Compound; Space group; Case; Functional; Remark; Result; experiment
C16F8I2; #14; at 6 GPa; r2SCAN+D3(BJ); -; "cell length a 11.70 angstrom; unit-cell edge length b 4.680 angstrom; cell parameter along the c axis 12.57 angstrom; calculated density 3.172 g cm⁻³; average nearest-neighbor distance 1.371 angstrom; minimum first-shell coordination distance d_min of C 1.214 angstrom"; C16F8I2 (P21/c): a = 11.826, b = 5.078, c = 14.472 Å (single crystal, 123 K, single-crystal X-ray diffraction, on the paper's own axes)
gamma-SeO2; #26; -2% biaxial strain in the (001) plane; r2SCAN+D3(BJ); -; "cell length a 4.982 angstrom; unit-cell edge length b 4.400 angstrom; cell parameter along the c axis 15.05 angstrom; calculated density 4.469 g cm⁻³; average nearest-neighbor distance 1.691 angstrom; minimum first-shell coordination distance d_min of O 1.635 angstrom"; unstrained SeO2 (downeyite, P42/mbc): density = 4.15 g/cm³
C18H8S4; #14; -; HSE06+D3; -; "cell length a 5.903 angstrom; unit-cell edge length b 7.931 angstrom; cell parameter along the c axis 31.03 angstrom; calculated density 1.613 g cm⁻³; average nearest-neighbor distance 1.268 angstrom; interaxial angle β in the conventional cell 91.96 deg"; a = 5.913, b = 7.854, c = 31.094 Å (single crystal, 296 K, single-crystal X-ray diffraction, on the paper's own axes)
CaIrO3; #182; at 6 GPa; r²SCAN; -; "cell length a 5.366 angstrom; cell parameter along the c axis 5.160 angstrom; calculated density 7.234 g cm⁻³; average nearest-neighbor distance 2.073 angstrom; minimum first-shell coordination distance d_min of Ir 2.012 angstrom; longest Ir–X distance (X = first-shell neighbor) 2.012 angstrom"; -
In5Ga3Se8; #156; +2% uniaxial strain along [11-20]; r2SCAN+D3(BJ); -; "cell length a 3.919 angstrom; cell parameter along the c axis 33.19 angstrom; calculated density 5.258 g cm⁻³; average nearest-neighbor distance 2.568 angstrom; minimum first-shell coordination distance d_min of Se 2.500 angstrom; longest Se–X distance (X = first-shell neighbor) 2.629 angstrom"; -
C6H3I2NSe3; P-1; +1.5% uniaxial strain along [010]; r2SCAN+D3(BJ); -; "cell length a 7.232 angstrom; unit-cell edge length b 8.232 angstrom; cell parameter along the c axis 10.00 angstrom; calculated density 3.504 g cm⁻³; average nearest-neighbor distance 1.484 angstrom; minimum first-shell coordination distance d_min of I 2.106 angstrom"; -
3R delafossite YCuO2; -; +2% biaxial strain in the (0001) plane; HSE06; -; "cell length a 3.592 angstrom; cell parameter along the c axis 16.91 angstrom; calculated density 4.861 g cm⁻³; average nearest-neighbor distance 1.942 angstrom; minimum first-shell coordination distance d_min of Y 2.301 angstrom; longest Y–X distance (X = first-shell neighbor) 2.301 angstrom"; unstrained YCuO2 (delafossite, R-3m): a = 3.533, c = 17.136 Å
MgCd3Zn2Se6; #156; -; PBEsol; -; "cell length a 4.170 angstrom; cell parameter along the c axis 20.64 angstrom; calculated density 5.160 g cm⁻³; average nearest-neighbor distance 2.539 angstrom"; -
CoNiSi2; Pmc21; -; r²SCAN; doubtful; cell length a 3.117 angstrom; -
Mn2PtPdNi2; #123; at 4 GPa; r²SCAN; -; "cell length a 2.771 angstrom; cell parameter along the c axis 10.27 angstrom; calculated density 11.14 g cm⁻³; average nearest-neighbor distance 2.553 angstrom"; -
FeCo5Ga2; I4/mmm; -; PBEsol; -; "cell length a 3.969 angstrom; cell parameter along the c axis 11.31 angstrom; calculated density 9.135 g cm⁻³; average nearest-neighbor distance 2.423 angstrom"; -
AgCu2I4; #111; +2% biaxial strain in the (110) plane; r²SCAN; -; "cell length a 5.998 angstrom; cell parameter along the c axis 6.486 angstrom; calculated density 5.288 g cm⁻³; average nearest-neighbor distance 2.629 angstrom; minimum first-shell coordination distance d_min of I 2.593 angstrom; longest I–X distance (X = first-shell neighbor) 2.816 angstrom"; -
PtGe; P63/mmc; -; r²SCAN; -; "cell length a 3.834 angstrom; cell parameter along the c axis 5.384 angstrom; calculated density 12.97 g cm⁻³; average nearest-neighbor distance 2.590 angstrom"; -
PtAgSn6; #148; -; PBEsol; -; "cell length a 6.575 angstrom; cell parameter along the c axis 15.71 angstrom; calculated density 8.598 g cm⁻³; average nearest-neighbor distance 2.681 angstrom"; -
Fe3Si; #225; -4.5% uniaxial strain along [111]; PBEsol; -; "cell length a 5.482 angstrom; calculated density 7.903 g cm⁻³; average nearest-neighbor distance 2.283 angstrom; minimum first-shell coordination distance d_min of Si 2.279 angstrom; longest Si–X distance (X = first-shell neighbor) 2.404 angstrom; ⟨ε⊥⟩ 0.934 %"; "unstrained Fe3Si (D0_3, Fm-3m): density = 7.25 g/cm³ (from lattice parameters); unstrained Fe3Si (Fm-3m): a = 5.64 Å"
VSiC2; #156; +0.5% uniaxial strain along [11-20]; r²SCAN; -; "cell length a 3.113 angstrom; cell parameter along the c axis 15.57 angstrom; calculated density 3.914 g cm⁻³; average nearest-neighbor distance 1.901 angstrom; minimum first-shell coordination distance d_min of V 1.906 angstrom; longest V–X distance (X = first-shell neighbor) 2.037 angstrom"; -